| formula | symmetry | case | method | remark | result | observed |
|---|---|---|---|---|---|---|
| Hf2TiNiSi8 | Pm, no. 6 | +1.5% biaxial strain parallel to (001) | DFT-PBEsol | - | lattice constant a 7.063 angstrom; cell length b 3.618 angstrom; c-axis length 7.466 angstrom; density 6.301 g/cm³; mean nearest-neighbour distance 2.440 angstrom; minimum first-shell coordination distance d_min of Ni 2.253 angstrom | - |
| PtNiTe2 | R3m, no. 160 | +0.75% biaxial strain parallel to (0001) | PBE+D3(BJ) | - | lattice constant a 3.910 angstrom; c-axis length 18.76 angstrom; density 10.21 g/cm³; mean nearest-neighbour distance 2.547 angstrom; minimum first-shell coordination distance d_min of Pt 2.596 angstrom; maximum first-shell bond length around platinum 2.617 angstrom | - |
| Eu4OBr6 | P63mc, no. 186 | - | PBE+U | - | lattice constant a 9.962 angstrom; c-axis length 7.624 angstrom | a = 9.826, c = 7.5 Å (diffraction) |
| B1 HfC | - | - | DFT-PBEsol | - | lattice constant a 4.605 angstrom; density 12.96 g/cm³; mean nearest-neighbour distance 2.303 angstrom | a = 4.638 Å (fcc), density = 12.7 g/cm³ (cubic) |
| beta-Lu2Si2O7 | - | +2% biaxial strain parallel to (001) | DFT-PBE | - | lattice constant a 6.899 angstrom; cell length b 9.047 angstrom; c-axis length 4.670 angstrom; density 6.055 g/cm³; mean nearest-neighbour distance 1.750 angstrom; minimum first-shell coordination distance d_min of Si 1.645 angstrom | Lu2Si2O7 (C2/m): a = 6.762, b = 8.835, c = 4.711 Å (293 K, X-ray diffraction, on the paper's own axes); unstrained Lu2Si2O7 (thortveitite type, monoclinic, C2/m): density = 6.23 g/cm³ |
| ZnMn2Si2 | Pmma, no. 51 | - | DFT-PBE | - | lattice constant a 4.966 angstrom; cell length b 3.968 angstrom; c-axis length 6.608 angstrom | - |
| LiSnO3 | P4mm, no. 99 | - | DFT-PBEsol | - | lattice constant a 4.046 angstrom; c-axis length 4.061 angstrom; density 4.337 g/cm³; mean nearest-neighbour distance 2.033 angstrom | - |
| Cs3Cu8Se6 | C2/m, no. 12 | -0.5% biaxial strain parallel to (001) | DFT-PBEsol | - | lattice constant a 18.69 angstrom; cell length b 3.956 angstrom; c-axis length 10.39 angstrom; density 6.297 g/cm³; mean nearest-neighbour distance 2.585 angstrom; minimum first-shell coordination distance d_min of Cu 2.357 angstrom | Cs3Cu8Se6 (C2/m): a = 19.076, b = 4.078, c = 10.449 Å (diffraction, on the paper's own axes) |
| rock salt ScN | Fm-3m, no. 225 | - | DFT-PBE | - | lattice constant a 4.518 angstrom; density 4.247 g/cm³; mean nearest-neighbour distance 2.259 angstrom; min. NN distance for Sc 2.259 angstrom | a = 4.502 Å (rocksalt), density = 4.298 g/cm³ (X-ray) |
| TaNb3Bi4 | Pmm2 | at 6 GPa | DFT-PBE | - | lattice constant a 3.795 angstrom; cell length b 3.807 angstrom; c-axis length 12.22 angstrom; density 12.18 g/cm³; mean nearest-neighbour distance 2.843 angstrom; minimum first-shell coordination distance d_min of Ta 2.845 angstrom | - |
| NdCrTeO6 | P-31c, no. 163 | - | PBE+U | - | lattice constant a 5.226 angstrom; c-axis length 10.24 angstrom | - |
| Ti3Ta2Cu5 | P3m1, no. 156 | - | DFT-r2SCAN | - | lattice constant a 2.782 angstrom; c-axis length 22.20 angstrom; density 9.184 g/cm³; mean nearest-neighbour distance 2.644 angstrom | - |
| ordered Sn0.25Ge0.25Si0.5O2 | Pmmm, no. 47 | - | DFT-PBE | - | lattice constant a 2.884 angstrom; cell length b 6.333 angstrom; c-axis length 6.346 angstrom; density 5.380 g/cm³; mean nearest-neighbour distance 1.858 angstrom | - |
| CaCo9Cd2 | P4/mbm | - | DFT-PBE | - | lattice constant a 8.211 angstrom; c-axis length 4.947 angstrom | - |
| CdSn2Zn3O6 | Pmm2 | at 6 GPa | PBE+D3(BJ) | - | lattice constant a 3.202 angstrom; cell length b 14.23 angstrom; c-axis length 3.262 angstrom; density 7.173 g/cm³; mean nearest-neighbour distance 2.070 angstrom | - |
| SnZnO2 | Pm, no. 6 | under 16 GPa pressure | r²SCAN+D3(BJ) | - | lattice constant a 4.510 angstrom; cell length b 3.092 angstrom; c-axis length 10.65 angstrom; density 7.287 g/cm³; mean nearest-neighbour distance 2.020 angstrom | - |
| ordered TaWSe3.5Te0.5 | P1, no. 1 | uniaxial strain ε = +0.8% along [001] | r²SCAN+D3(BJ) | doubtful: the cells may differ in a second way, such as a distortion that only some of them made, so their differences needn't come from the stated change | lattice constant a 3.397 angstrom; cell length b 5.927 angstrom; c-axis length 13.56 angstrom; mean nearest-neighbour distance 2.565 angstrom; minimum first-shell coordination distance d_min of Se 2.536 angstrom; maximum first-shell bond length around selenium 2.603 angstrom | - |
| GdAu4Si2 | P42/mmc | - | PBE+U | - | lattice constant a 4.368 angstrom; c-axis length 27.51 angstrom | - |
| B2 ScRu | - | under 8 GPa pressure | DFT-PBEsol | - | lattice constant a 3.121 angstrom; density 7.978 g/cm³; mean nearest-neighbour distance 2.703 angstrom; minimum first-shell coordination distance d_min of Ru 2.703 angstrom; maximum first-shell bond length around ruthenium 2.703 angstrom; relative change in volume ΔV/V0 -4.529 % | ScRu (B2, Pm-3m) at ambient pressure: density = 7.4 g/cm³; ScRu (CsCl type, Pm-3m) at ambient pressure: a = 3.203 Å |
| CsSr2V3O10 | P4/mmm | - | PBE+U | - | lattice constant a 3.780 angstrom; c-axis length 15.31 angstrom | - |
| stannite-type Cu2ZnGeSe4 | - | +1% biaxial strain parallel to (001) | DFT-PBEsol | - | lattice constant a 5.618 angstrom; c-axis length 10.96 angstrom; density 5.579 g/cm³; mean nearest-neighbour distance 2.394 angstrom; minimum first-shell coordination distance d_min of Ge 2.427 angstrom; maximum first-shell bond length around germanium 2.427 angstrom | unstrained Cu2ZnGeSe4 (I-42m): a = 5.606 Å (reported as stannite, Cu/Zn disorder likely, X-ray diffraction); unstrained Cu2ZnGeSe4 (stannite, I-42m): density = 5.52 g/cm³ (X-ray) |
| Sr2HfRuO6 | P4/mmm | +3% biaxial strain in the (110) plane | DFT-PBE | - | lattice constant a 5.770 angstrom; c-axis length 4.178 angstrom; density 6.580 g/cm³; mean nearest-neighbour distance 2.197 angstrom; minimum first-shell coordination distance d_min of Ru 1.960 angstrom; maximum first-shell bond length around ruthenium 2.089 angstrom | - |
| Sn5STe4 | I4/mmm | - | DFT-PBE | - | lattice constant a 4.473 angstrom; c-axis length 31.45 angstrom; density 5.996 g/cm³; mean nearest-neighbour distance 3.068 angstrom; minimum first-shell coordination distance d_min of Te 3.125 angstrom; maximum first-shell bond length around tellurium 3.335 angstrom | - |
| ordered Ta0.25Nb0.75P | P1, no. 1 | ordered, space group Cm | DFT-PBEsol | - | lattice constant a 4.686 angstrom; cell length b 4.686 angstrom; c-axis length 6.128 angstrom; density 7.791 g/cm³; mean nearest-neighbour distance 2.517 angstrom | - |